Y2FeC2 (space group C2/m) | PET-OMat-S (machine-learned potential) | incompressibility: 104 GPa
Ba3CaTe2Se2 (space group Imm2) | HSE12s | calculated band gap: 2.35 eV
SnPt8 (space group I4/mmm) | GFN1-xTB (tight binding) | min. optical phonon freq. at Γ (imag. as negative): 74.21 cm-1
Ni2CoNb3Si3 (space group P3m1), +1% isotropic strain within the (0001) plane | DFT (PBEsol) | E_strained − E_unstrained: 2.353 meV per atom | average of the two in-plane principal stresses (tension taken as positive): 2.598 GPa
CdSiP2 chalcopyrite, [110] axis strained by -2.4%, remaining dimensions unchanged | r2SCAN0+SOC | calculated band gap: 2.78 eV; vs measured: unstrained CdSiP2 (I-42d): band gap 2.2 eV
Co2CrGe (space group P4/mmm), +1.6% isotropic strain within the (110) plane | OFR2 | electronic density of states near the Fermi level (within about 0.2 eV): 0.424 states/eV per atom | ⟨vF⟩: 2.648 10⁵ m/s | DOS spin polarization near EF: 95.37 % | max. atomic spin moment ms: 2.203 Bohr magnetons
Sr2CaPBi (space group P4/mmm), at 3 GPa | PET-OMAD-S (machine-learned potential) | mean atomic volume: 32.3 Å³/atom
Al4PtCo2 (space group Imm2) | EAM (force field) (remark: doubtful: it relaxed to a cell whose proportions differ from the given one's by over 8%; without LO-TO splitting) | highest-frequency Γ mode without LO–TO splitting: 306 cm-1